First-principles data

formula & space group & case & lab value & method & remark & result \\
\hline
blue gold (AuIn$_2$) & - & under biaxial strain of +1% in the (111) plane & - & RPBE & - & average DOS within approximately ±0.2 eV of the Fermi level 0.368 states/eV per atom; Fermi-surface average of v$_F$ 11.50 10⁵ m/s; average in-plane stress (tensile positive) 0.729 GPa \\
IrAgCu2 & I-4m2 & - & - & r2SCAN & without LO-TO splitting & top zone-centre optical mode 216 cm^-1 \\
hexagonal cadmium selenide & - & 0.5 GPa & CdSe (P63mc) at ambient pressure: volume 28.05 Å³/atom (diffraction) & Stillinger-Weber (force field) & - & volume per atom 27 Å³ per atom \\
rock-salt yttrium monosulfide & - & - & - & AM05 & - & average DOS within approximately ±0.2 eV of the Fermi level 0.430 states/eV per atom; Fermi-surface average of v$_F$ 9.205 10⁵ m/s \\
tetragonal tin monophosphide & - & - & - & PBE & - & average DOS within approximately ±0.2 eV of the Fermi level 0.261 states/eV per atom; Fermi-surface average of v$_F$ 13.01 10⁵ m/s; Drude ħω_p (rms average over x, y and z) 7.178 eV; Drude plasma frequency for light polarized in the basal plane 8.541 eV; c-axis unscreened plasma energy 2.941 eV; (ρλ)_avg over directions 12.55 10⁻¹⁶ Ω m² \\
diamond cubic tin & - & - & C11 69 GPa (semiconducting form), C12 29 GPa (diamond), C44 36.2 GPa (inelastic neutron scattering); Sn (I41/amd): shear modulus 19 GPa (single crystal); Sn (tetragonal (white tin), I41/amd): Young's modulus 53 GPa & PBEsol & - & average DOS within approximately ±0.4 eV of the Fermi level 0.088 states/eV per atom; polycrystalline shear modulus in the Voigt-Reuss-Hill approximation 21.89 GPa; Hill Young's modulus E$_H$ 55.91 GPa; elastic stiffness constant C$_{11}$ 62.30 GPa; elastic stiffness constant C$_{12}$ 31.54 GPa; elastic stiffness constant C$_{44}$ 27.74 GPa \\
CsCl-type ruthenium aluminide & - & under biaxial strain of +0.8% in the (001) plane & - & PBEsol & doubtful & E$_{strained}$ − E$_{unstrained}$ 1.725 meV/atom \\
Cu2O & Pn-3m & at 12 GPa & Cu2O (Pn-3m) at ambient pressure: band gap 2.17 eV (yellow series) & PBEsol & - & calculated minimum direct band gap 0.749 eV \\
trigonal WSi$_3$C$_4$ & No. 156 & - & - & GFN1-xTB (tight binding) & - & volume per atom 12 Å³ per atom \\
brucite MgH2O2 & P-3m1 & - & volume 8.20 Å³/atom (diffraction) & LDA & - & volume per atom 7 Å³ per atom \\
cubic beryllium telluride (BeTe) & No. 216 & - & - & TASK & - & effective mass of electrons 0.35 m_e \\
trigonal BaCd$_2$P$_2$ & No. 164 & - & - & PBEsol & - & ΔE$_f$ -0.6 eV atom⁻¹ \\
TaWTi2 & Fm-3m & - & - & PET-MAD-S 1.6 (machine-learned potential) & - & lowest zone-center optical phonon frequency (negative if imaginary) 60.24 cm^-1 \\
Pb2SSe & P3m1 & - & - & revPBE & - & effective mass of electrons 0.19 m_e \\
ε-hafnium dihydride & - & under biaxial strain of +0.8% in the (001) plane & - & PBEsol & - & perpendicular strain ε$_⊥$ along the (001) normal -1.057 % \\
cubic thallium(I) chloride (TlCl) & No. 225 & - & TlCl (Pm-3m): volume 29.68 Å³/atom (diffraction) & PBEsol & - & volume per atom 32 Å³ per atom \\
orthorhombic AgAl$_3$ & No. 65 & - & - & PBE & - & volume per atom 17 Å³ per atom \\
rutile magnesium fluoride & No. 136 & 4 GPa & MgF2 (P42/mnm) at ambient pressure: thermal conductivity 14.6 W/(m K) (polycrystal, Irtran 1), thermal conductivity 21 W/(m K) (single crystal, in the basal plane), thermal conductivity 30 W/(m K) (single crystal, along c) & PBEsol & - & lowest zone-center optical phonon frequency (negative if imaginary) 61.89 cm^-1; orientation-averaged phonon thermal conductivity at 300 K 21.37 W m⁻¹ K⁻¹; κ$_L$ (⊥ c, 300 K) 17.84 W m⁻¹ K⁻¹; lattice thermal conductivity κ$_L$ along c at 300 K 28.43 W m⁻¹ K⁻¹; κ$_l$,avg (300 K, no isotope scattering) 21.65 W m⁻¹ K⁻¹ \\
tetragonal AlInP$_2$ & No. 115 & - & Al0.5In0.5P (alloy, F-43m): smallest direct gap 2.61 eV (film, 6e+17 carriers per cm³, p-type cladding layer in laser structure, photoreflectance) & PBE0 & - & calculated VBM–CBM gap 3.0 eV \\
γ-cuprous bromide & - & - & hole mass 1.4 m_e (from emission band temperature shift, exciton-electron collision emission) & revPBE & - & hole effective mass (harmonic mean over directions) 0.501 m_e \\
D022-TiGa3 & I4/mmm & - & - & PBEsol & - & basal-plane ρλ 13.81 10⁻¹⁶ Ω m²; ρ$_0$ × λ (∥ c) 15.14 10⁻¹⁶ Ω m² \\
cubic sodium hexafluoroantimonate(V) (NaSbF$_6$) & No. 225 & uniaxial strain ∥ [111]: +3% & - & TPSS & - & effective mass of electrons 0.97 m_e \\
monoclinic SrCaCd$_4$P$_4$ & No. 12 & - & - & PBEsol & - & bulk elastic modulus 62 GPa \\
rhombohedral PbSnTe$_2$ & No. 166 & - & Pb0.5Sn0.5Te (alloy, cubic rocksalt, Fm-3m): highest zone-centre phonon 41.13 cm⁻¹ (300 K, inelastic neutron scattering) & PET-OMAD-S (machine-learned potential) & without LO-TO splitting & top zone-centre optical mode 109 cm^-1 \\
cubic cesium auride (CsAu) & No. 221 & under biaxial strain of +2.4% in the (110) plane & - & HSE06@PBE & - & calculated minimum direct band gap 1.535 eV \\
fcc calcium & - & - & bulk modulus 18.4 GPa (fcc) & PET-OMAD-S (machine-learned potential) & - & bulk elastic modulus 18 GPa \\
Pd2AuAgSn & P3m1 & - & - & r2SCAN & - & volume per atom 19 Å³ per atom \\
fcc iridium & No. 225 & - & a = 3.839 Å (293 K), density 22.4 g/cm³ (298 K, rounded value) & PBEsol & - & a-axis lattice constant 3.830 Å; D$_{calc}$ 22.73 g cm⁻³; mean nearest-neighbour (NN) spacing 2.708 Å; mean bond length at the Ir site for 12-fold coordination 2.708 Å \\
NaCl-type scandium monosulfide & - & uniaxial strain ∥ [001]: +0.8% & - & PBEsol & - & average DOS within approximately ±0.2 eV of the Fermi level 0.510 states/eV per atom; Fermi-surface average of v$_F$ 7.442 10⁵ m/s; Drude ħω_p (rms average over x, y and z) 6.797 eV; Drude plasma frequency for light polarized in the basal plane 6.823 eV; c-axis unscreened plasma energy 6.745 eV; (ρλ)_avg over directions 8.386 10⁻¹⁶ Ω m² \\
T2-MgAl$_2$C$_2$ & - & - & volume 11.49 Å³/atom (298 K, diffraction) & PBE & - & volume per atom 12 Å³ per atom \\
Ba2ZnWO6 & Fm-3m & - & volume 13.37 Å³/atom (diffraction) & PET-OMAD-S+D3(BJ) (machine-learned potential) & - & volume per atom 13 Å³ per atom \\
PdS & P63/mmc & - & PdS (P42/m): volume 17.07 Å³/atom (diffraction) & PBE & - & volume per atom 16 Å³ per atom \\